DFT results

1. Ga2Al2As3Sb (Amm2): PET-MAD-S 1.6 (machine-learned potential) elastic Debye temperature θ_D 320.5 K
2. Cu2HgPbTe4 (I-42m): PBEsol bulk elastic modulus 49 GPa
3. AgLa2Y (P4/mmm): PBEsol cell volume per atom 28.8 Å³/atom
4. zinc selenide (#156), (0001) biaxial strain, ε = +2%: PBEsol cell volume per atom 23.0 Å³/atom [expt.: unstrained ZnSe (F-43m): volume = 22.55 Å³/atom (diffraction)]
5. Be3ZnSe4 (#215): HSE06 calculated E_g 3.59 eV
6. Hf2CdC (#166): r2SCAN+rVV10 (remark: doubtful) Fermi velocity averaged over the Fermi surface 4.557 10⁵ m/s
7. KNa2AsO4 (#121): PET-OMAD-S (machine-learned potential) cell volume per atom 15.2 Å³/atom
8. Cs3K2AuSb2 (#166), (0001) biaxial strain, ε = +1.2%: WC calculated E_g 0.90 eV
9. LaZnAs (P63/mmc): PBEsol formation energy -0.86 eV/atom
10. ScRh2Ni (#123): r2SCAN formation energy -0.56 eV/atom
11. K2SrGeCl6 (#146): HSE06 calculated E_g^dir 4.963 eV, directional harmonic mean hole mass ⟨1/m_h*⟩⁻¹ 1.369 m₀
12. Al2TaC3 (P-3m1), +2% biaxial strain in the (10-10) plane, other dimensions held: HSE06 lowest zone-center optical phonon frequency (negative if imaginary) -43.48 cm^-1
13. ordered Mg0.25Cd0.75Se (#12): OFR2 cell volume per atom 21.9 Å³/atom
14. Fr2NbSeI4Cl (I4mm): r2SCAN maximum phonon frequency at Γ (simulation cell) 343.3 cm^-1, enthalpy of mixing ΔH_mix from the I4mm end members Fr2NbSeCl5 and Fr2NbSeI5 15.07 meV per atom
15. YIn2AlN4 (Cmmm): PBEsol cell volume per atom 11.9 Å³/atom
16. VMoIrRh (Pmmm): r2SCAN cell volume per atom 14.1 Å³/atom